ωB97M-V//ωB97X-D3(BJ) run on the gas-phase dissociative electron attachment e⁻ + GeMe2(tBu) → GeMe2 + tBu⁻ (remark: not checked against measurements; a structure keeps a stray imaginary mode) finished: thermochemical onset at 0 K = 1.78 eV
PBE0-D3(BJ) run on gaseous Sr(mmp)2, mmp: 1-methoxy-2-methyl-2-propoxo finished: electric dipole moment = 1.15 D, energy of the highest occupied molecular orbital = -5.75 eV, calculated HOMO–LUMO gap = 5.02 eV, zero-point energy (ZPE) = 828.2 kJ mol⁻¹, entropy at 298 K and standard pressure = 609 J/(mol K), harmonic vibrational frequency of the most intense IR band = 1012 cm-1
RPBE run on L12 Al3Zr finished: unit-cell edge length a = 4.1318 angstrom [experiment: a = 4.08 Å]
RPBE run on Mo (remark: not checked against measurements) finished: ρ₀λ product (constant mean free path approximation) = 6.20 ×10⁻¹⁶ Ω m²
ωB97M-V/SMD//B3LYP-D4 run on aqueous reaction Si(OSiH3)2(CH3)-OSiH3 + H2O (Si–O cleavage, low-k organosilicate cluster model), 3 additional explicit water molecules, pure water, associative mechanism (remark: this method missed its lab check; the change with temperature is unreliable) finished: ΔG‡(80 °C, largest rise from reactants or any earlier minimum) = 124.7 kJ mol⁻¹, log₁₀(k_TST/s⁻¹) per bond (pure H₂O, 80 °C) = -5.6, ΔG‡(160 °C, largest rise from reactants or any earlier minimum) = 141.2 kJ mol⁻¹, log₁₀(k_TST/s⁻¹) per bond (pure H₂O, 160 °C) = -4.1
r2SCAN+rVV10 run on H-terminated Si(100)-(2×1) (one H per dimer atom), band of the antisymmetric B-Cl stretch of Cl bonded to B (one mode per cell) at the reacting site after the step Si-H* + BCl3 → Si-BCl2* + HCl, computational cell 1.2 nm² in area (remark: not checked against measurements; this method's intensities are noisy on Si and Ge, and weak ones by twofold or more; the product may have lower forms) finished: out-of-plane IR intensity per cell = 19 km/mol
ωB97M-V/C-PCM//B3LYP-D4 run on the aqueous cleavage of the Si-N bond of Si(CH3)(NH2)2-NHSiH3 (a cluster model of SiCN) by acid hydrolysis with H3O⁺, 3 further explicit waters, etchant at 1 mol/L, an alternative to the lowest path found, associative path (remark: this method missed its lab check; ωB97M-V's Si-N barriers are far below those from measured etch rates) finished: ΔG‡(25 °C, largest rise from reactants or any earlier minimum) = 82.4 kJ mol⁻¹
transition-state theory on HSE06-D3(BJ)//r2SCAN+rVV10 run on Cu2O(100) with 5.6×10¹⁴ cm⁻² bridging OH (copper native oxide model), reaction [C6H6N]* + HfCl4 → Cl* + [C6H6N]HfCl3 at a full inhibitor layer of aniline (bound by aniline + OH* → C6H6N* + H2O; 4.2 per nm²), less one molecule per cell,, 1.43 nm² supercell, gas pressure 10 Pa (remark: not checked against measurements; a surface atom is drawn up, over an unknown barrier; from a constrained structure, not a true saddle; the products lie above the transition state; with estimated vibrations) finished: log10 of the first-order rate constant for reaction of the adsorbed species, in s⁻¹, at 250 °C = 4.2
r2SCAN+rVV10//rev-vdW-DF2 run on CH2C(O)CHC(C)O* dissociation to CH2C(O)CHCC* + O* at the (0001) surface of cobalt (remark: not checked against measurements; its magnetic state may differ from rev-vdW-DF2's) finished: ΔE_rxn (species adsorbed separately) = -0.34 eV
PBEsol (partly with r2SCAN force constants) + T-matrix and Boltzmann transport run on AlAs, H-on-As substitution, charge-neutral defect, H relaxed from the lattice site to an interstitial-like position next to a vacancy (remark: the same calculation in r2SCAN missed its lab check) finished: n_defect for a 10% reduction in κL at 300 K = 2.3e+18 cm⁻³, n_defect for a 50% reduction in κL at 300 K = 3.2e+19 cm⁻³
r2SCAN run on Cu at the (10-12)[1-210] symmetric tilt grain boundary in hcp Ru, one solute atom per 0.69 nm² (remark: not checked against measurements) finished: ΔE_seg,FS from substitutional bulk Ru, solute in as-cleaved position, negative if bound = -0.79 eV
r2SCAN run on LaRhIn5 (P4/mmm), after r2SCAN structural relaxation finished: average carrier speed at the Fermi level = 8.46 ×10⁵ m/s